Computed values

With r2SCAN+rVV10, we obtain for the (102) surface of Sc3Ge6SbTe12 [P-1] a specific surface energy of 0.4 J m⁻². With r2SCAN, we obtain for ZrIr [Pmma] a volume of 18 Å3/atom. In experiments on ZrIr (Pm-3m), the volume is 18.26 Å³/atom (diffraction). Calculations on Ba2PdO2N [Immm] with r2SCAN yield a formation enthalpy of -1.6 eV atom⁻¹. With the study of doping limits (r2SCAN+rVV10, against HSE06's band edges), we obtain for RbInTe2 [I4/mcm] an n-type doping limit below the CBM of -0.39 eV.